Simulation summary

[AM05] MnCuFe2Pt2Ni6 in I4mm, tetragonal: net spin moment = 1.1 μ_B/atom
[r2SCAN+rVV10] NiAu2Zn in P4mm, tetragonal: cell volume per atom = 15 Å^3/atom
[r2SCAN+D3(BJ)] V2S5 in P21/m: cell volume per atom = 20 Å^3/atom
[MACE-MPA-0 (machine-learned potential)] TiWCoCu in Pmmm (remark: without LO-TO splitting): top zone-centre optical mode = 262 cm-1
[r2SCAN] magnesite (MgCO3) in R-3c (remark: without LO-TO splitting): top zone-centre optical mode = 1460 cm-1 [experiment: highest zone-centre phonon 1446 cm⁻¹ (single crystal, Raman)]
[PBEsol] Hf2RuCu in Fm-3m, +0.8% uniaxial strain along [110]: DOS near EF (about ±0.2 eV) = 0.732 states/eV per atom, Fermi-surface average of vF = 3.813 10⁵ m/s, ΔE vs. the undeformed cell = 0.432 meV atom⁻¹, σ (uniaxial, tension positive) = 1.063 GPa
[r2SCAN] Ruddlesden-Popper dibarium stannate in I4/mmm, tetragonal: cell volume per atom = 16 Å^3/atom [experiment: volume 16.17 Å³/atom (diffraction)]
[PBEsol] AgZn2InSe4 in I-42m, tetragonal, (001) in-plane biaxial strain of -3%: ΔE vs. the undeformed cell = 8.486 meV atom⁻¹, average in-plane normal stress (+ tensile, − compressive) = -1.877 GPa
[r2SCAN] Co4PtNi in P6/mmm, hexagonal, at 6 gigapascals: wavenumber of the lowest-lying optical phonon at the Brillouin zone centre (negative if imaginary) = -64.87 cm-1
[HSE06] InAlN2 in Pmn21, -0.8% uniaxial strain along [010]: calculated minimum direct band gap = 2.253 eV [experiment: Al0.5In0.5N (alloy, wurtzite, P63mc): optical gap 2.56 eV (film, sputtered on sapphire, degenerate n-type 10^20-10^21 cm-3, Burstein-Moss shifted)]
[LDA] TaCuGe2 in P4/mmm, tetragonal (remark: without LO-TO splitting): top zone-centre optical mode = 238 cm-1
[r2SCAN] Hf4SiGe3 in Pm: ΔHf = -0.7 eV per atom